Formula	Symmetry	System	Functional	Remark	Result	experimental value
rhombohedral barium bismuthate	-	-	HSE06	-	cell volume per atom 16.4 Å³/atom	volume = 16.52 Å³/atom (diffraction)
CrTi2NbN4	#8	collinear up-up-down state	OFR2	-	mean density of states in a window of roughly ±0.4 eV centred on EF 0.428 states/eV per atom; spin polarization around the Fermi energy 2.98 %; largest local spin magnetic moment μ_spin 2.347 Bohr magnetons	-
Be4CdSe5	#156	-	GLLB-SC	-	theoretical band gap Eg 1.86 eV	-
In3B3N4As2	Amm2	on the lattice of Ga3B3N4As2	r2SCAN+D3(BJ)	doubtful: the result may have an error that comes from the set-up or the analysis	589 nm reflectivity 16.68 %; RI at 589 nm 2.291; k at 589 nm 0.410	-
RaSrCaFeS6	#216	-	PBEsol	-	total magnetic moment per atom 0.30 Bohr magnetons per atom	-
Rh5MgAl4	#123	-	r2SCAN+SOC	-	cell volume per atom 13.5 Å³/atom	-
Eu3GaSn2Sb	Cmce	-	PBE+U	-	total magnetic moment per atom 3.12 Bohr magnetons per atom	-
Co3PtPdNi7	#47	-	PBEsol	-	cell volume per atom 11.2 Å³/atom	-